revTPSS predicts that Ag2 Nb1 P2 S8 (Pnma) (remark: it relaxed far from the starting structure) has a heat of formation of -0.37 eV per atom. HSE06+D3 gives Er2CdS4 spinel a heat of formation of -1.93 eV per atom. vdW-DF-cx predicts that sodium bromate (P213) has a heat of formation of -0.64 eV per atom. When NaBrO3 (P213) is measured, the formation enthalpy is -334.1 kJ/mol (298.15 K, National Bureau of Standards evaluation of thermochemical measurements). PBE gives thallium tetrathiophosphate (Pnma) a heat of formation of -0.43 eV per atom. PBEsol predicts that the Sc-Cu compound ScCu2 (I4/mmm) has a heat of formation of -0.26 eV per atom. MS2 predicts that iridium(III) sulfide (Pbcn) has a heat of formation of -0.32 eV per atom. In the lab, Ir2S3 (Pbcn) shows a formation enthalpy of -234 kJ/mol. PBE+D3 gives C14 Laves phase NbFe2 (P63/mmc) a heat of formation of -0.18 eV per atom. When NbFe2 (P63/mmc) is measured, the formation enthalpy is -40.8 kJ/mol (C14 Laves (MgZn2 type), drop solution calorimetry). r2SCAN0 gives CoF2 (P42/mnm) a heat of formation of -2.88 eV per atom. Measurements on it find a formation enthalpy of -692 kJ/mol (single crystal, 298 K). rVV10 gives orthorhombic strontium plumbate a heat of formation of -1.91 eV per atom. As measured, it has a formation enthalpy of -949.4 kJ/mol (powder, 298.15 K, isoperibol solution calorimetry in 6M HCl). vdW-DF2 gives rock-salt AgF (Fm-3m) a heat of formation of -1.26 eV per atom. Measurements on it find a formation enthalpy of -204.6 kJ/mol (298 K). PBEsol gives the chromium boride Cr3B4 (Immm) a heat of formation of -0.51 eV per atom. As measured, it has a formation enthalpy of -281.2 kJ/mol (orthorhombic, 298 K). r²SCAN predicts that antimony arsenide (R3m) has a heat of formation of 0.00 eV per atom. SCAN gives TmZn (Pm-3m) a heat of formation of -0.42 eV per atom. revPBE predicts that filled skutterudite LaOs4Sb12 has a heat of formation of -0.17 eV per atom. r2SCAN+D3 gives aluminum iodide (P21/c) a heat of formation of -0.74 eV per atom. When it is measured, the formation enthalpy is -0.803 eV/atom (298 K). revPBE gives gamma-CuTi-type ZrAg a heat of formation of -0.12 eV per atom. vdW-DF-cx predicts that o-Ni4B3 has a heat of formation of -0.32 eV per atom. Experiment gives it a formation enthalpy of -179.1 kJ/mol (orthorhombic, 298 K). r2SCANh gives B2 ScIr (Pm-3m) a heat of formation of -1.20 eV per atom. Measurements on it find a formation enthalpy of -180 kJ/mol (give or take 0.031, by direct synthesis calorimetry). LDA gives stannite CZTSe a heat of formation of -0.35 eV per atom. Measurements on Cu2ZnSnSe4 (I-4) find a formation enthalpy of -392 kJ/mol (calorimetry of direct synthesis from the elements). r2SCAN+rVV10 gives HgF (I4/mmm) a heat of formation of -1.38 eV per atom. As measured, HgF (I4/mmm) has a formation enthalpy of -485 kJ/mol for Hg2F2, or -1.26 eV/atom (298 K). HSEsol gives the iron germanide Fe2Ge3 (P-4c2) a heat of formation of 0.12 eV per atom. r2SCANh predicts that reedmergnerite (NaSi3BO8) has a heat of formation of -2.89 eV per atom. RPBE gives BaTiSi3O9 (P-6c2) a heat of formation of -2.78 eV per atom. LDA predicts that the thorium silicide Th3Si2 (P4/mbm) has a heat of formation of -0.66 eV per atom. Experimentally, Th3Si2 (P4/mbm) has a formation enthalpy of -279.6 kJ/mol (298 K).